{"formula": "GeS on ZrS3", "xc": "r²SCAN+rVV10 with HSE06 band edges", "remark": "this method failed a lab check: barrier for holes", "hole barrier from the lower sheet into the upper [eV]": -1.12}
{"formula": "amorphous Ti₀.₅Zr₀.₅O₁.₄₅N₀.₃₆/4H-SiC interface", "xc": "dielectric-dependent PBE0", "remark": "a learned potential made the glass", "theoretical insulator gap [eV]": 3.82}
{"formula": "Ca₂Ta₂O₇(100)/cubic BN(110) heterojunction", "xc": "r²SCAN+rVV10 with HSE06 band edges", "valence offset (film less substrate) [eV]": 1.45, "conduction offset (film less substrate) [eV]": -0.634}
{"formula": "hexagonal BN(0001) on ZnPdF₆(0001)", "xc": "r²SCAN+rVV10", "work of separation [J/m²]": 0.455, "shortest distance across [Å]": 2.70, "interface dipole [eV]": -2.17}
{"formula": "GaAs0.875P0.125/GaAs0.75P0.25 on AlAs(001)", "xc": "HSE06 + SOC", "electron barrier from the first layer into the second [eV]": 0.0679, "hole barrier from the first layer into the second [eV]": 0.0348, "theoretical first layer's gap [eV]": 1.37, "theoretical second layer's gap [eV]": 1.47}
{"formula": "NbSb₂(001) on Cu₂GeS₃(010)", "xc": "r²SCAN+rVV10", "remark": "this method failed a lab check: work of separation", "work of separation [J/m²]": 2.34}
{"formula": "ThIr₅(0001) on GaS(0001)", "xc": "r²SCAN+rVV10", "remark": "this method failed a lab check: work of separation", "work of separation [J/m²]": 1.35}
{"formula": "Pt(100) on MnO(100)", "xc": "r²SCAN+rVV10", "remark": "this method failed a lab check: work of separation", "work of separation [J/m²]": 2.29}
{"formula": "Pnma Ru4Si3(001) on Fm-3m GeTe(100)", "xc": "r²SCAN+rVV10", "remark": "this method failed a lab check: work of separation", "work of separation [J/m²]": 2.09}
{"formula": "YbHg(110) on Tm₂O₃(110)", "xc": "r²SCAN+rVV10", "shortest distance across [Å]": 2.22, "interface dipole [eV]": 1.82}
{"formula": "CuPd(110)/wolframite-type MgWO₄(010) stack", "xc": "r²SCAN+rVV10", "spacing [Å]": 2.24}
{"formula": "monoclinic Al₂O₃(100) on GeS(100)", "xc": "r²SCAN+rVV10", "work of separation [J/m²]": 0.410, "shortest distance across [Å]": 3.04, "interface dipole [eV]": 0.0537}
{"formula": "Pbcn Mo2C(010) on Pnnm InS(010)", "xc": "r²SCAN+rVV10", "remark": "this method failed a lab check: work of separation", "work of separation [J/m²]": 2.80}
{"formula": "PtO₂(100) on SnO₂(110), fit 3", "xc": "r²SCAN+rVV10", "work of separation [J/m²]": 1.91, "shortest distance across [Å]": 2.00, "interface dipole [eV]": -0.0545}
{"formula": "monolayer AlOCl stacked on monolayer SbI₃", "xc": "HSE06 with r²SCAN's spin-orbit shift", "theoretical lower sheet's gap [eV]": 2.42, "theoretical upper sheet's gap [eV]": 7.51}
{"formula": "epsilon-Hf₃N₂", "xc": "r2SCAN", "density [g/cm³]": 13.53, "energy above competing phases [meV/atom]": -27, "cohesive energy [eV/atom]": 7.40, "states at Fermi level [per eV per atom]": 0.25}
{"formula": "Mg(0001)/InP(111)B", "xc": "r²SCAN+rVV10 with HSE06 band edges", "remark": "this method failed a lab check: a barrier's change between two metals on one substrate", "electron barrier [eV]": 0.432, "hole barrier [eV]": 0.950}
{"formula": "C2/m NbTe2(20-1) on Pnma Ca2Ge(001)", "xc": "r²SCAN+rVV10", "shortest distance across [Å]": 2.76, "interface dipole [eV]": 2.27}
{"formula": "BaSe(100) on Rb₂TeCl₆(100)", "xc": "r²SCAN+rVV10", "work of separation [J/m²]": 0.187, "shortest distance across [Å]": 3.52, "interface dipole [eV]": 0.395}
{"formula": "SrO(100) on CuInSe₂(103)", "xc": "r²SCAN+rVV10", "work of separation [J/m²]": 0.520, "shortest distance across [Å]": 1.86, "interface dipole [eV]": -1.78}
{"formula": "Co₇Fe₃", "sg": "C2/m, No. 12", "case": "(312̄) surface", "xc": "r2SCAN", "surface energy [J/m²]": 2.52}
{"formula": "Au(111) on LuIr₂(111), fit 2", "xc": "r²SCAN+rVV10", "work of separation [J/m²]": 3.44, "shortest distance across [Å]": 2.70, "contact potential [eV]": 1.20}
{"formula": "Fm-3m Ir(100) on I41/amd TiO2(112)", "xc": "r²SCAN+rVV10", "remark": "this method failed a lab check: work of separation", "work of separation [J/m²]": 1.65}
{"formula": "In(101) on PtSn(101̄1), fit 4", "xc": "r²SCAN+rVV10", "work of separation [J/m²]": 2.24, "shortest distance across [Å]": 2.63, "contact potential [eV]": -1.00}
{"formula": "ZrTi2Sb", "sg": "Cmcm", "xc": "r2SCAN", "smallest cell that fits ZnO(0001) within 2% [Å²]": 118, "strain at the best simple match to ZnO(0001) [%]": 18.3}
{"formula": "LaPt₂(111) on InGaO₃(0001)", "xc": "r²SCAN+rVV10", "shortest distance across [Å]": 2.26, "interface dipole [eV]": -1.48}
{"formula": "InO₆Y₃", "sg": "Ia3̄, No. 206", "xc": "G0W0 with the Bethe-Salpeter equation (from r²SCAN)", "theoretical optical gap by G0W0 and the Bethe-Salpeter equation [eV]": 4.16, "energy of the lowest direct exciton by G0W0 and the Bethe-Salpeter equation [eV]": 4.24, "theoretical binding energy of the exciton that the optical gap counts [eV]": 0.33, "experiment": "Y1.5In0.5O3 (alloy, Ia-3): band gap 4.7 eV (film, UV-vis transmission)"}
{"formula": "LaSeF(0001) on SrV₂O₆(100)", "xc": "r²SCAN+rVV10", "work of separation [J/m²]": 0.534, "shortest distance across [Å]": 2.36, "interface dipole [eV]": -0.785}
{"formula": "Cmcm CaAg(010) on R-3c RhF3(01-12)", "xc": "r²SCAN+rVV10", "shortest distance across [Å]": 2.15, "interface dipole [eV]": -5.21}
{"formula": "PtSi(011) on AlInN₂(110) [wurtzite (10-10)]", "xc": "r²SCAN+rVV10", "shortest distance across [Å]": 1.77, "interface dipole [eV]": 1.35}
{"formula": "Ni host with O solute at T = 600 K", "xc": "r2SCAN", "free energy of segregation to grain boundaries [eV]": -1.46, "segregation energy at the deepest site [eV]": -1.78, "volume added per dissolved atom [Å³]": 12.3}
{"formula": "In₀.₁₂₅Al₀.₂₅Ga₀.₆₂₅Sb/InₓAl₁₋ₓSb (x = 0.125) heterojunction, pseudomorphic on GaSb(001)", "xc": "HSE06 + SOC", "electron barrier from the first layer into the second [eV]": 0.262, "hole barrier from the first layer into the second [eV]": 0.268, "theoretical first layer's gap [eV]": 0.821, "theoretical second layer's gap [eV]": 1.35}